formula	symmetry	case	observed	theory	remark	result
tetragonal In3AuBi4	I-42m	on the lattice of In3AuSb4	-	r²SCAN+SOC	-	density of states within about 0.2 eV of the Fermi energy 0.378 states/eV per atom
elpasolite cesium sodium indium chloride	-	on the lattice of Cs2AgInCl6	unstrained Cs2NaInCl6 (Fm-3m): optical gap = 4.9 eV (powder, UV-vis absorption)	DFT-HSE06	-	computed lowest direct band-gap energy E_dir 4.547 eV
tetragonal Sr2LaAgF8	I4/mmm	on the lattice of Ca2LaAgF8	-	DFT-HSE06	-	computed lowest direct band-gap energy E_dir 5.627 eV
monoclinic H4SnP2F2	C2/m	-	-	RS-DDH	-	computed energy gap 2.77 eV
Be3SO2	Cmc21	-	-	rVV10	-	polycrystalline transverse sound velocity 6.133 km/s; θD from the mean sound velocity 964.1 K
hexagonal LiZr3	P6_3/mmc	-	-	PET-OMAD-S (machine-learned potential)	-	G_Hill 29.81 GPa; aggregate Young's modulus Y (VRH) 78.58 GPa; C11 118.5 GPa; C12 53.69 GPa; C13 49.11 GPa; C33 108.0 GPa
tetragonal Zn5In2S8	I-4m2	-	Zn5In2S8 (hexagonal): band gap = 2.84 eV	HISS	-	computed energy gap 3.14 eV
triclinic Au2P2Se3S	P1	-	-	HISS	doubtful	computed lowest direct band-gap energy E_dir 1.033 eV
GeHf3C3Sn	Pmm2	-	-	r²SCAN+rVV10	without LO-TO splitting	highest-frequency Γ mode without LO–TO splitting 684 cm⁻¹
trigonal YZrSnC	P-3m1	-	-	DFT (LDA)	-	formation energy from the elements -0.73 eV per atom
orthorhombic MnPt5	Cmmm	-	-	DFT-PBEsol	-	average volume per atom 14.7 Å3/atom
trigonal Mg2Hg2SSe3	P3m1	-3% biaxial strain in the (10-10) plane	-	DFT-HSE06	-	computed energy gap 0.89 eV
2H-ScCuO2	P6_3/mmc	at 7.5 GPa	ScCuO2 (phase not stated) at ambient pressure: optical gap = 3.3 eV	mBEEF	-	computed energy gap 2.69 eV
Ag2MnPbTe4	I-42m	on the lattice of Ag2HgPbTe4	-	DFT-r2SCAN	without LO-TO splitting	highest-frequency Γ mode without LO–TO splitting 188 cm⁻¹
monoclinic Ag2H6N2IBr	Pm	-	-	TM	-	average volume per atom 14.2 Å3/atom
wurtzite GaP	P63mc	+0.75% biaxial strain in the (10-10) plane	GaP (P63mc): band gap = 2.19 eV (nanostructure, film, 10 K, photoluminescence excitation)	DFT-HSE06	-	computed energy gap 2.11 eV
rhombohedral Li4BaAs2	R-3m	-	-	r²SCANh	-	computed lowest direct band-gap energy E_dir 2.120 eV
orthorhombic Ta3Nb3Pt2	Pmm2	-	-	PBEsol+DMFT	-	computed energy gap 0.00 eV
kesterite Cu2MnGeS4	-	-	-	DFT-HSE06	-	average volume per atom 19.5 Å3/atom
Hf2MoPt	Fm-3m	-	-	DFT-PBEsol	-	incompressibility 196 GPa
hexagonal Zr4AsO2S	P-6m2	-	-	DFT-r2SCAN	-	density of states within about 0.2 eV of the Fermi energy 0.640 states/eV per atom
triclinic TaN2F4	P-1	+3% uniaxial strain along [001]	-	rVV10	-	unit-cell edge length a 3.438 Å; unit cell dimension b 4.582 Å; lattice parameter c 7.656 Å; ρ 3.945 g cm⁻³; average nearest-neighbor distance 1.727 Å; d_min(N–first shell) 1.104 Å
SnCdSeTe	Pm	on the lattice of SnZnSeTe	-	DFT-PBEsol	-	density of states within about 0.2 eV of the Fermi energy 0.206 states/eV per atom; Fermi velocity averaged over the Fermi surface 5.803 10⁵ m/s
TaPtAl	F-43m	-	-	DFT-PBEsol	-	harmonic mean of the directional hole effective masses 0.202 mₑ; G_Hill 84.26 GPa; aggregate Young's modulus Y (VRH) 220.2 GPa; C11 275.7 GPa; C12 147.3 GPa